Simulation summary

At the r²SCAN level, trigonal HgPt2S3 [P-3m1] shows a mean atomic volume of 19.4 Å3/atom.
At the r²SCAN level, Cd5Se4S [I-4] shows a mean atomic volume of 28.1 Å3/atom.
According to r²SCAN+rVV10, BaAg2Ge2 [I4/mmm] has an E_form of -0.37 eV/atom.
At the r²SCAN level, monoclinic Mg17AuAl11 [Cm] shows a mass per unit volume of 2.66 g cm⁻³, an E_hull (compound itself excluded from the hull) of 5 meV atom⁻¹, an atomization energy per atom of 2.55 eV/atom and a density of states at the Fermi level of 0.32 per eV per atom.
At the r²SCAN level, cubic Sr2Ir [Fm-3m] shows a mean atomic volume of 31.2 Å3/atom.
At the r²SCAN level, A15 Ta3Sn shows a shear modulus of 39 GPa and a tensile modulus of 110 GPa.
According to r²SCAN, LiWO3 [R3c] has a magnetic moment per atom of 0.00 μ_B/atom.
At the r²SCAN+rVV10 level, orthorhombic CsIn2Br3 [Pmc21] shows an E_form of -1.15 eV/atom.
According to r²SCAN+U, monoclinic SnV3O9 [Cc] (remark: the magnetic order is undecided) has a magnetic moment per atom of 0.08 μ_B/atom.
According to r²SCAN, monoclinic La2CuSi2 [C2/m] (remark: the magnetic order is undecided) has a max. atomic moment of 0.15 μ_B, a magnetization of 0.06 T and a magnitude of the spin polarisation of the Fermi-level density of states of 7 %.
According to DFT-LDA, monoclinic WGeAs [C2/m] has a mean atomic volume of 16.3 Å3/atom.
According to r²SCAN, the (101) surface plane of orthorhombic Gd3RuO7 [Cmc21] (remark: may be polar) has a surface energy of 1.19 J m⁻².
At the r²SCAN level, orthorhombic SrRhBi [Pnma] shows a bulk modulus B_0 of 70 GPa.
At the r²SCAN level, the (10-11) surface plane of Chevrel phase ErMo6S8 shows a workfunction of 4.84 eV.
According to r²SCAN, orthorhombic silver aluminium oxide [Pna21] has a computed bandgap energy of 1.28 eV. As measured, it has an optical gap of 2.95 eV (at an unstated temperature, on a powder).
At the r²SCAN level, a neutral N vacancy in Nd2MnN3 [Immm] (N-rich) shows a defect formation enthalpy ΔH_f of 0.47 eV.
At the r²SCAN level, LiBa4CuO4(CO3)2 [I-42m] shows an E_form of -2.32 eV/atom.
At the r²SCAN+rVV10, against HSE06's band edges level, a germanium-on-arsenic substitution in orthorhombic SbAsS3 [Pnma] shows a depth of the defect's deepest level from the nearer band edge of 0.88 eV, a donor level below the CBM of 1.02 eV and an E_A − E_V of the dopant of 0.88 eV.
According to r²SCAN, orthorhombic Sr3Cu2Ge3 [Pnma] has a mass per unit volume of 5.15 g cm⁻³, an E_hull (compound itself excluded from the hull) of 41 meV atom⁻¹, an atomization energy per atom of 3.60 eV/atom and a density of states at the Fermi level of 0.54 per eV per atom.
According to r²SCAN, HfZn3 [Pm-3m] has a magnetic moment per atom of 0.00 μ_B/atom.
At the r²SCAN+rVV10 level, Cu16Mg7Sn8ReTe32 [I-42m] shows a mass per unit volume of 5.66 g cm⁻³, an E_hull (compound itself excluded from the hull) of 71 meV atom⁻¹, an atomization energy per atom of 3.33 eV/atom and a density of states at the Fermi level of 0.13 per eV per atom.
At the r²SCAN level, K3PdHg2 [Pnma] shows an E_form of -0.21 eV/atom.
At the r²SCAN level, tetragonal Ca5Au3 [I4/mcm] shows a mean atomic volume of 27.8 Å3/atom. Experimentally, it has a volume of 27.83 Å³/atom (diffraction).
According to r²SCANh, monoclinic Sr8Bi11SbO38 [P2] has a computed band gap with SOC of 1.61 eV, a mass per unit volume of 6.87 g cm⁻³ and an E_hull (compound itself excluded from the hull) of 69 meV atom⁻¹.